| Crystal | Symmetry | System | Functional | Remark | Result | experiment |
|---|---|---|---|---|---|---|
| Nowotny–Juza lithium zinc arsenide | - | - | GGA-PBEsol | - | orientation-averaged phonon thermal conductivity at 300 K 6.780 W/m-K; average κ$_L$ at 300 K (isotopically pure) 6.949 W/m-K | - |
| 1T-SnSe2 | P-3m1 | +2% uniaxial strain along [0001] | PET-MAD-S 1.6+D3(BJ) (machine-learned potential) | - | orientation-averaged phonon thermal conductivity at 300 K 5.270 W/m-K; κ$_{lat}$ ⊥ c at 300 K 7.549 W/m-K; c-axis lattice thermal conductivity at 300 K 0.713 W/m-K; average κ$_L$ at 300 K (isotopically pure) 5.355 W/m-K | unstrained SnSe2 (P-3m1): thermal conductivity 0.9 W/(m K) (single crystal, along c, 300 K, laser flash), thermal conductivity 6.9 W/(m K) (single crystal, in the basal plane, 300 K, laser flash) |
| Mg$_2$ZnO$_3$ | P4$_2$/mmc, #131 | - | r²SCAN | - | orientation-averaged phonon thermal conductivity at 300 K 26.93 W/m-K; κ$_{lat}$ ⊥ c at 300 K 24.77 W/m-K; c-axis lattice thermal conductivity at 300 K 31.25 W/m-K; average κ$_L$ at 300 K (isotopically pure) 28.23 W/m-K | - |
| NaRbTa$_2$S$_4$ | P$\bar{3}$m1, #164 | - | r²SCAN | - | orientation-averaged phonon thermal conductivity at 300 K 14.19 W/m-K; κ$_{lat}$ ⊥ c at 300 K 19.59 W/m-K; average κ$_L$ at 300 K (isotopically pure) 14.53 W/m-K | - |
| Al3PSb2 | Imm2 | - | PET-OMat-S (machine-learned potential) | - | orientation-averaged phonon thermal conductivity at 300 K 29.48 W/m-K; average κ$_L$ at 300 K (isotopically pure) 30.16 W/m-K | - |
| gamma-triphosphorus pentanitride | - | under 16 GPa pressure | PET-OMat-S (machine-learned potential) | - | orientation-averaged phonon thermal conductivity at 300 K 106.7 W/m-K; average κ$_L$ at 300 K (isotopically pure) 107.0 W/m-K | - |
| SnGeSi$_4$ | I$\bar{4}$m2, #119 | +3.6% shear, axes [110] and [001] | r²SCAN | doubtful: two programs disagree under PBEsol | orientation-averaged phonon thermal conductivity at 300 K 40.19 W/m-K; c-axis lattice thermal conductivity at 300 K 27.10 W/m-K; average κ$_L$ at 300 K (isotopically pure) 45.88 W/m-K | - |
| Mg$_5$ZnO$_6$ | P$\bar{3}$m1, #164 | under 20 GPa pressure | r²SCAN | - | orientation-averaged phonon thermal conductivity at 300 K 33.17 W/m-K; κ$_{lat}$ ⊥ c at 300 K 39.36 W/m-K; c-axis lattice thermal conductivity at 300 K 20.78 W/m-K; average κ$_L$ at 300 K (isotopically pure) 37.01 W/m-K | - |
| InGaAsSb | I2$_1$2$_1$2$_1$, #24 | - | PET-OMAD-S (machine-learned potential) | - | orientation-averaged phonon thermal conductivity at 300 K 8.255 W/m-K; average κ$_L$ at 300 K (isotopically pure) 8.292 W/m-K | - |
| CdZn$_2$Se$_3$ | P3m1, #156 | - | PET-OMat-S+D3(BJ) (machine-learned potential) | - | orientation-averaged phonon thermal conductivity at 300 K 4.306 W/m-K; κ$_{lat}$ ⊥ c at 300 K 4.585 W/m-K; c-axis lattice thermal conductivity at 300 K 3.748 W/m-K; average κ$_L$ at 300 K (isotopically pure) 4.405 W/m-K | - |
| ordered Si$_{0.5}$Ge$_{0.5}$ | R$\bar{3}$m, #166 | - | PET-MAD-S 1.6 (machine-learned potential) | - | orientation-averaged phonon thermal conductivity at 300 K 59.54 W/m-K; κ$_{lat}$ ⊥ c at 300 K 64.75 W/m-K; c-axis lattice thermal conductivity at 300 K 49.12 W/m-K; average κ$_L$ at 300 K (isotopically pure) 67.25 W/m-K | - |
| NaCaAs | F$\bar{4}$3m, #216 | - | PET-OMat-S (machine-learned potential) | - | orientation-averaged phonon thermal conductivity at 300 K 5.456 W/m-K; average κ$_L$ at 300 K (isotopically pure) 5.487 W/m-K | - |
| Zn$_2$SO | P$\bar{4}$m2, #115 | - | PET-OMAD-S (machine-learned potential) | - | orientation-averaged phonon thermal conductivity at 300 K 19.24 W/m-K; κ$_{lat}$ ⊥ c at 300 K 21.49 W/m-K; c-axis lattice thermal conductivity at 300 K 14.75 W/m-K; average κ$_L$ at 300 K (isotopically pure) 20.12 W/m-K | - |
| Mg4SSe3 | Pm-3m | -1.6% uniaxial strain along [110] | PET-OMAD-S (machine-learned potential) | - | orientation-averaged phonon thermal conductivity at 300 K 7.785 W/m-K; average κ$_L$ at 300 K (isotopically pure) 7.938 W/m-K | - |
| Hf$_2$TiSiO$_8$ | I$\bar{4}$m2, #119 | under 3 GPa pressure | PET-OMat-S+D3(BJ) (machine-learned potential) | - | orientation-averaged phonon thermal conductivity at 300 K 5.066 W/m-K; κ$_{lat}$ ⊥ c at 300 K 4.781 W/m-K; c-axis lattice thermal conductivity at 300 K 5.637 W/m-K; average κ$_L$ at 300 K (isotopically pure) 5.080 W/m-K | - |
| SrZnAsF | P4/nmm, #129 | - | PET-MAD-S 1.6 (machine-learned potential) | - | orientation-averaged phonon thermal conductivity at 300 K 3.950 W/m-K; κ$_{lat}$ ⊥ c at 300 K 4.622 W/m-K; c-axis lattice thermal conductivity at 300 K 2.604 W/m-K; average κ$_L$ at 300 K (isotopically pure) 3.972 W/m-K | - |